DFT results

bcc Al | GGA-PBEsol | volume per atom 17 Å^3/atom [experiment: Al (Fm-3m): volume = 16.60 Å³/atom (diffraction)]
VIr3 in Pm-3m | LDA | volume per atom 13 Å^3/atom [experiment: volume = 13.85 Å³/atom (diffraction)]